PBE+D3(BJ) run on InGa₃Se₂S₂ [P3m1, No. 156], ε_biax = +3.6% in the (101̄0) plane finished: length of lattice vector c = 16.46 Å, mass density = 4.427 g/cc, mean nearest-neighbor separation = 2.454 Å, shortest center-to-vertex distance in the S coordination polyhedron = 2.382 Å, first-shell S bond distance (max.) = 2.522 Å, strain perpendicular to the (101̄0) plane = -1.262 %
AM05 run on C15 CaNi₂, pressure: 1.5 GPa finished: mean atomic volume = 14.3 A^3/atom
PBE+D3(BJ) run on WMoS₂Se₂ [P3m1, No. 156], ε_biax = +4.5% in the (0001) plane finished: strain perpendicular to the (0001) plane = -1.529 %
DFT-PBEsol run on ordered InP₀.₈₇₅As₀.₁₂₅ [R3, No. 146], uniaxial strain ε = -1.2% along [0001] finished: total energy per atom referenced to zero strain = 1.061 meV/atom, uniaxial stress (tension positive) = -1.082 GPa
PBE+D3(BJ) run on magnesium monoxide [P4/nmm, No. 129] finished: min. optical phonon freq. at Γ (imag. as negative) = -174.6 cm-1
revTPSS run on zinc blende aluminium antimonide finished: formation energy from the elements = -0.09 eV/atom; vs lab value: formation enthalpy -0.261 eV/atom (298 K)
revPBE run on PbCaO2 [Pmma] finished: formation energy from the elements = -1.87 eV/atom
GFN1-xTB (tight binding) run on ordered GaP₀.₂₅As₀.₇₅ [R3m, No. 160] finished: mean atomic volume = 23.6 A^3/atom
PET-OMAD-S (machine-learned potential) run on half-Heusler YNiBi finished: mean atomic volume = 21.8 A^3/atom
PET-OMat-S (machine-learned potential) run on TiO2 [P3221] finished: mean atomic volume = 20.2 A^3/atom; vs lab value: TiO2 (P42/mnm): volume 10.41 Å³/atom (diffraction)
optB88-vdW run on In₂AlPSb₂ [Cm, No. 8], ε_biax = -0.8% in the (001) plane finished: total energy per atom referenced to zero strain = 0.966 meV/atom, mean biaxial stress (tension positive) = -0.631 GPa
SevenNet-0 (machine-learned potential) run on Au2O3F [R-3m] (remark: without LO-TO splitting) finished: top zone-centre optical mode = 521 cm-1
DFT-PBE run on ordered Mg₀.₅Zn₀.₅O [R3m, No. 160] finished: calculated bandgap energy = 1.62 eV; vs lab value: Mg0.5Zn0.5O (alloy, P63mc): band gap 4.5 eV (film)
PBE+D3(BJ) run on Cu₂BiSbS₄ [P2₁/m, No. 11] finished: formation energy from the elements = -0.34 eV/atom
DFT (LDA) run on cadmium manganese telluride CdMnTe₂ [R3m, No. 160] (remark: not the ground state) finished: Voigt–Reuss–Hill shear modulus = 12.00 GPa, VRH Young's modulus = 33.11 GPa, single-crystal elastic constant C11 = 64.95 GPa, single-crystal elastic constant C12 = 38.87 GPa, single-crystal elastic constant C13 = 34.53 GPa, single-crystal elastic constant C33 = 67.29 GPa
DFT-r2SCAN run on Nb4AlC3 [P63/mmc], -2.25% biaxial strain in the (11-20) plane, other dimensions held finished: mean nearest-neighbor separation = 2.240 Å, shortest center-to-vertex distance in the Nb coordination polyhedron = 2.130 Å, first-shell Nb bond distance (max.) = 2.231 Å